PaCl5 (C2/c): calculated and measured properties

Formation energy. Calculations give -2.158 eV/atom with r²SCAN+rVV10, -2.001 eV/atom with rev-vdW-DF2 and -2.037 eV/atom with optB86b-vdW. In the lab it is -1144.7 kJ/mol, or -1.9773 eV/atom (formation enthalpy, 298 K).

Volume. Calculations give 29.82 Å³/atom with optB86b-vdW, 30.06 Å³/atom with rev-vdW-DF2 and 29.88 Å³/atom with r²SCAN+rVV10. Experiment gives 30.38 Å³/atom (diffraction).

Density. Calculations give 3.79 g/cm³ with optB86b-vdW, 3.76 g/cm³ with rev-vdW-DF2 and 3.78 g/cm³ with r²SCAN+rVV10. Experiment gives 3.74 g/cm³ (monoclinic) and 3.81 g/cm³ (monoclinic).